AlTi [P-6m2, #187] ((11-20)-plane biaxial strain: -0.8%) was studied in EAM (force field), where its average volume per atom equals 17.5 Å³/atom.

Within HSEsol, a nanosheet of GaFeO2Cl2 (remark: not the ground state) is found to have a maximum atom-resolved spin moment of 4.186 μB.

Within DFT-PBEsol, CoRh [P-6m2, #187] ((0001)-plane biaxial strain: +2%) is found to have a magnetic moment per atom of 1.22 Bohr magnetons per atom.

RuO4 [C2/c, #15] (under 6 GPa pressure) was studied in r²SCAN+rVV10, where its directionally averaged hole effective mass (harmonic mean) equals 1.525 m₀.

ScB4Al3N8 [Pm] was studied in DFT (r2SCAN), where its D_calc equals 3.343 g/cm^3, its mean NN distance equals 1.645 Å, its lattice parameter along the a axis equals 5.443 Å, its lattice parameter b equals 2.845 Å, its unit cell dimension c equals 9.025 Å and its β (conventional cell) equals 91.86 degrees.

FeMg3Si2O8 [Pmc21, #26] ((001)-plane biaxial strain: +2%) was studied in DFT-PBEsol, where its maximum atom-resolved spin moment equals 3.573 μB, its total energy per atom referenced to zero strain equals 6.660 meV per atom and its half-trace of the in-plane stress tensor (compression negative) equals 5.241 GPa.

Ru2GeSi [Pmn21, #31] was studied in DFT (LDA) (remark: doubtful: it includes the strain energy of another functional's geometry), where its ΔH_f equals -0.40 eV per atom.

Within DFT (r2SCAN), TaNaS3 [C2/m, #12] (under 2 GPa pressure) is found to have a D_calc of 4.670 g/cm^3, a mean NN distance of 2.499 Å and a smallest separation between any tantalum atom and another atom of 2.434 Å.

MoW3GeSi7 [Pm, #6] ((010)-plane biaxial strain: -2%) was studied in PET-OMat-S (machine-learned potential), where its average volume per atom equals 13.4 Å³/atom.

Cu3Au-type Ir3V was studied in revPBE, where its average DOS within approximately ±0.2 eV of the Fermi level equals 0.581 states/eV per atom and its mean Fermi velocity ⟨v_F⟩ equals 4.540 10⁵ m/s.

MoTiN2 [P-6, #174] ((0001)-plane biaxial strain: +4.5%) was studied in optB88-vdW, where its average DOS within approximately ±0.4 eV of the Fermi level equals 0.219 states/eV per atom.

Within DFT (r2SCAN), a nanosheet of Tl2O is found to have a lattice parameter along the a axis of 3.522 Å, a mean NN distance of 2.540 Å and an out-of-plane distance between the outermost atoms of 3.042 Å.

Li6SiMoO8 [Pm, #6] ((001)-plane biaxial strain: +1.5%) was studied in DFT-PBE, where its total energy per atom referenced to zero strain equals 1.475 meV per atom and its half-trace of the in-plane stress tensor (compression negative) equals 1.754 GPa.

Sn2ZnMgO6 [R3, #146] (under 6 GPa pressure) was studied in DFT-PBEsol, where its volume change equals -3.518 %.

Ni8Hf6Be15 [Fm-3m, #225] was studied in DFT-PBE, where its lattice parameter along the a axis equals 10.95 Å. Measurements on it find a = 10.99 Å (G phase, Mg6Cu16Si7 type).

Os2BSb [P21, #4] was studied in RPBE, where its ΔH_f equals 0.43 eV per atom.

Au [Fm-3m] was studied in DFT (LDA), where its single-crystal elastic constant C44 equals 38.36 GPa, its Poisson's ratio (Hill) equals 0.438, its v_L (polycrystal) equals 3.426 km/s, its shear sound speed (polycrystalline) equals 1.134 km/s and its θ_D from elastic constants equals 150.8 K. In experiments on Au (Fm-3m), the C44 is 42 GPa (fcc, 298 K), the Poisson's ratio is 0.42, the longitudinal speed of sound is 3.24 km/s (polycrystal, 295 K), the transverse speed of sound is 1.2 km/s (polycrystal, 295 K) and the Debye temperature is 165 K (fcc).

Within MACE-MPA-0 (machine-learned potential), SbAuS3 [R3c, #161] (under 0.5 GPa pressure) is found to have an average volume per atom of 23.4 Å³/atom.

Within DFT (r2SCAN), face-centered cubic Mo is found to have an average volume per atom of 15.9 Å³/atom. Experimentally, Mo (Im-3m) has a volume of 15.57 Å³/atom (diffraction).

Within DFT-PBEsol, HfZr3C3N [R3m] is found to have a lattice parameter along the a axis of 3.276 Å, a unit cell dimension c of 32.04 Å, a D_calc of 8.403 g/cm^3, a mean NN distance of 2.288 Å, a shortest center-to-vertex distance in the N coordination polyhedron of 2.312 Å and a distance from nitrogen to the furthest atom in its first coordination sphere of 2.342 Å.

Within DFT (r2SCAN), Sc2O3 [R-3c] is found to have an average volume per atom of 11.7 Å³/atom. Experimentally, Sc2O3 (Ia-3) has a volume of 11.89 Å³/atom (296 K, diffraction).

Within DFT-PBE, GaInSb2 [P3m1, #156] is found to have a single-crystal elastic constant C44 of 18.59 GPa.

Within DFT-PBEsol, T2-Al2MgC2 ((11-20)-plane biaxial strain: -2.4%) (remark: doubtful: the k-points may have missed a band edge, or a crossing of bands) is found to have an electron band mass of 0.39 m₀.

Within DFT (LDA), Ni3Sb [R-3m, #166] is found to have a magnetic moment per atom of 0.19 Bohr magnetons per atom.